First-principles data

## LiCdAuSn (F-43m)
DFT-LDA results
cell volume per atom: 18.1 Å³/atom

## ZB indium phosphide
GGA-PBEsol results
G_VRH: 32.27 GPa
Hill Young's modulus E_H: 83.45 GPa
single-crystal elastic constant C11: 94.87 GPa
single-crystal elastic constant C12: 53.21 GPa
single-crystal elastic constant C44: 43.29 GPa
measured: shear modulus 34.3 GPa (isotropic average of measured elastic constants), Young's modulus 86 GPa, C11 101.1 GPa, C12 57.6 GPa (cubic ZnS structure), C44 46 GPa (cubic ZnS structure)

## ordered WGe0.25Si1.75 (Pm)
DFT-LDA results
DOS near E_F (about ±0.4 eV): 0.155 states/eV per atom

## CsTiICl2 (P4/mmm), under uniaxial strain of -0.75% in the [100] direction
PET-OMat-S (machine-learned potential) results
cell volume per atom: 31.6 Å³/atom

## CuGaCl4 (Cmmm), at 6 GPa
rev-vdW-DF2 results
remark: doubtful: the gap is so narrow that the bands may be inverted
effective mass of electrons: 0.55 m0

## SnSi2Ge3 (Cm), Cm-ordered, unlike-pair fraction 44%
r²SCAN results
remark: doubtful: it includes the strain energy of another functional's geometry
enthalpy of formation: 0.08 eV/atom

## Nb2CSi (R-3m)
r²SCAN results
enthalpy of formation: -0.46 eV/atom

## HfZrMo2O8 (C222)
CHGNet 0.3.0 (machine-learned potential) results
wavenumber of the lowest-lying optical phonon at the Brillouin zone centre (negative if imaginary): 69.82 1/cm

## Zr2WMoN4 (Cm), +0.5% (001) biaxial strain
r²SCAN results
computed energy gap: 0.00 eV

## WMoS2Se2 (P3m1), -2% (0001) biaxial strain
DFT-LDA results
computed smallest valence-to-conduction band gap at the same k-point: 1.287 eV
measured: WMoS2Se2 (alloy, P63/mmc): optical gap 1.74 eV (nanostructure, UV-Vis absorbance)

## In2CuSn (P3m1)
SevenNet-l3i5 (machine-learned potential) results
remark: doubtful: it relaxed to a cell whose proportions differ from the given one's by over 8%
enthalpy of formation: 0.10 eV/atom

## barium manganese fluoride (BaMnF4) (Cmc2_1), cell parameters taken from BaCuF4
GGA-PBE results
total magnetic moment per atom: 0.83 μ_B/atom

## ordered ZnSe0.5Te0.5 (R3m)
PBE+D3(BJ) results
cell volume per atom: 25.3 Å³/atom

## InGaTe3 (P6_3/mmc)
r²SCAN results
cell volume per atom: 32.3 Å³/atom

## ScPb2SbO6 (P4/mmm)
GGA-PBE results
effective mass of electrons: 0.32 m0

## MgZn2O3 (P3m1), -3% (0001) biaxial strain
CHGNet 0.3.0 (machine-learned potential) results
remark: without LO-TO splitting
highest optical phonon frequency at Γ: 576 1/cm

## Mn2Fe3Ni7 (Fmmm), -1% (001) biaxial strain
DFT-LDA results
DOS near E_F (about ±0.4 eV): 1.250 states/eV per atom
near-E_F spin polarization: 0.14 %
largest single-site spin moment (m_max): 2.512 μ_B

## SnSSe (P2/m), uniaxial strain ∥ [001]: +3%, transverse dimensions constant
PBE+D3(BJ) results
wavenumber of the lowest-lying optical phonon at the Brillouin zone centre (negative if imaginary): 63.14 1/cm

## Sn2Ge3SiN8 (Cm), +0.5% (001) biaxial strain
PET-OMAD-S (machine-learned potential) results
wavenumber of the lowest-lying optical phonon at the Brillouin zone centre (negative if imaginary): 127.1 1/cm

## ordered Al0.25Ga0.75P (P-43m), -1.2% (001) biaxial strain
HSE06@PBE results
computed smallest valence-to-conduction band gap at the same k-point: 2.180 eV

## Hf4P2Se3SCl2, sheet
HSE06@PBE results
computed energy gap: 0.69 eV

## Ta2Nb3CN4 (Cm)
PET-MAD-S 1.6 (machine-learned potential) results
cell volume per atom: 11.0 Å³/atom

## double perovskite Ba2CaIrO6, under uniaxial strain of +0.8% in the [001] direction
GGA-PBE results
remark: not the ground state
cell volume per atom: 15.1 Å³/atom
measured: unstrained Ba2CaIrO6 (Fm-3m): volume 14.63 Å³/atom (298 K, diffraction)

## Fe6ZnSi (P2/m)
MACE-MPA-0 (machine-learned potential) results
enthalpy of formation: -0.01 eV/atom

## WZ aluminum arsenide
GGA-PBEsol results
density ρ: 3.692 g/cm3
a: 4.009 Å
unit cell dimension c: 6.587 Å
average nearest-neighbor distance at the 4-coordinate Al site: 2.460 Å
measured: AlAs (zincblende, F-43m): density 3.76 g/cm³ (calculated from lattice parameter)

## zincblende gallium nitride (F-43m)
GGA-PBEsol results
mean high-frequency relative permittivity: 5.966
n_∞ (orientational average): 2.443
birefringence n_∥ − n_⊥ relative to the optic axis: 0.000
measured: electronic permittivity 5.35 (zinc blende, single crystal, 300 K), refractive index 2.3 (zincblende, at 1550 nm)

## WTe2, sheet
GGA-PBEsol results
EA: 3.58 eV

## RuNbO4 (Cmmm), +1% (001) biaxial strain
SevenNet-0 (machine-learned potential) results
strain energy: 1.387 meV atom⁻¹
average of the two in-plane principal stresses (tension taken as positive): 1.903 GPa

## Hf3SnSSe7, sheet
GGA-PBEsol results
valence band maximum below the vacuum level: 5.72 eV

## Be2BiI (P3m1)
r2SCAN+D3(BJ) results
remark: doubtful: the gap is so narrow that the bands may be inverted
effective mass of electrons: 0.27 m0

## NbWS2Se2, sheet
MS2 results
DOS near E_F (about ±0.2 eV): 0.488 states/eV per atom

## MgAuGa (P-62m), +2% biaxial strain in the (11-20) plane
r²SCAN results
computed energy gap: 0.00 eV